{"formula": "elpasolite Cs2AgBiBr6", "xc": "PBEsol", "volume [Å^3/atom]": 35}
{"formula": "RhO2", "sg": "P4_2/mnm", "case": "-4.5% isotropic strain within the (110) plane", "xc": "PBEsol", "volume [Å^3/atom]": 10}
{"formula": "palladinite (PdO)", "experiment": "volume = 12.23 Å³/atom (diffraction)", "xc": "r²SCAN", "volume [Å^3/atom]": 13}
{"formula": "In3GaSb4", "sg": "P-43m", "xc": "LDA", "volume [Å^3/atom]": 32}
{"formula": "fcc Pb", "case": "under 4 GPa", "experiment": "Pb (Fm-3m) at ambient pressure: volume = 30.32 Å³/atom (diffraction)", "xc": "r2SCAN+rVV10", "volume [Å^3/atom]": 28}
{"formula": "RuSe2", "sg": "Pnnm", "experiment": "RuSe2 (Pa-3): volume = 17.41 Å³/atom (diffraction)", "xc": "LDA", "volume [Å^3/atom]": 18}
{"formula": "cubic ZnS", "case": "+2.4% isotropic strain within the (001) plane", "experiment": "unstrained ZnS (F-43m): volume = 19.78 Å³/atom (diffraction)", "xc": "PBEsol", "volume [Å^3/atom]": 19}
{"formula": "YAgSn", "sg": "P6_3mc", "xc": "PET-OMAD-S (machine-learned potential)", "volume [Å^3/atom]": 23}